Computed values

Calculations on cubic strontium titanate (Pm-3m) with rigid-ion Morse (force field) yield a mean atomic volume of 12.1 Å^3/atom. When it is measured, the volume is 11.91 Å³/atom (diffraction).